Task: estimate the DFT-LDA result for willemite-II Si$_{3}$N$_{4}$.
Answer: calculated smallest direct gap 4.061 eV
Experimentally, Si3N4 (Fd-3m) has a band gap of 5.05 eV.

Task: estimate the HSE06@PBE result for a freestanding sheet of WSeTe.
Answer: calculated smallest direct gap 1.656 eV